Computed values

Within PBEsol, trinickel silicide (Ni3Si) in Pm-3m, no. 221 is found to have a lattice constant a of 3.461 Å, a density of 8.179 g/cm³, a mean distance to the nearest neighbour of 2.447 Å, a shortest distance from Ni to its first shell of neighbours of 2.447 Å and a longest distance from Ni to its first shell of neighbours of 2.447 Å. In experiments on it, a = 3.507 Å (Cu3Au type) and the density is 7.87 g/cm³.
Al5P4Sb in I-4, no. 82 was studied in GFN1-xTB (tight binding), where its lowest optical phonon at the zone centre (negative if imaginary) equals 91.39 cm⁻¹.
CdMnSeTe in P3m1, no. 156 was studied in LDA, where its magnetic moment equals 1.18 μB/atom.
Within WC, hcp ruthenium metal in P63/mmc, no. 194 (at 4 gigapascals) is found to have a volume of 13.3 Å³/atom. Experimentally, Ru (P63/mmc) at ambient pressure has a volume of 13.55 Å³/atom (diffraction).